First-principles data

1. KBrCl2 in R-3m: r²SCAN volume per atom 40.2 Å³ per atom
2. LaMn2Si2 in I4/mmm, #139: r²SCAN (remark: doubtful) volume per atom 17.4 Å³ per atom; vs experiment: volume 17.96 Å³/atom (diffraction)
3. o-HfO2 in Pca21, #29: vdW-DF3-opt2 volume per atom 11.1 Å³ per atom; vs experiment: HfO2 (P21/c): volume 11.53 Å³/atom (diffraction)
4. SnSTe in I212121, #24: SevenNet-l3i5+D3(BJ) (machine-learned potential) (remark: doubtful: it relaxed to a cell whose proportions differ from the given one's by over 8%) volume per atom 32.9 Å³ per atom
5. NaNb3O8 in C2/c, #15: r2SCAN+D3(BJ) volume per atom 12.1 Å³ per atom; vs experiment: NaNb3O8 (Pmmn): volume 14.05 Å³/atom (diffraction)
6. AgZn2GaTe4 in I-42m, #121: PBEsol volume per atom 28.8 Å³ per atom
7. BeZn3Se2Te2 in Pmm2: HSE06 volume per atom 24.3 Å³ per atom
8. SrPd3PtAg in R3m, #160: r²SCAN volume per atom 18.4 Å³ per atom
9. BaSrPH in P63mc, #186: PET-OMat-S+D3(BJ) (machine-learned potential) volume per atom 28.0 Å³ per atom
10. TiP2S6 in R3: rVV10 volume per atom 22.5 Å³ per atom; vs experiment: TiP2S6 (Fdd2): volume 24.13 Å³/atom (diffraction)
11. Mg3Zr in P4/mmm, #123: LDA volume per atom 21.1 Å³ per atom
12. CaAg5Ga in I-4m2, #119: BEEF-vdW volume per atom 20.6 Å³ per atom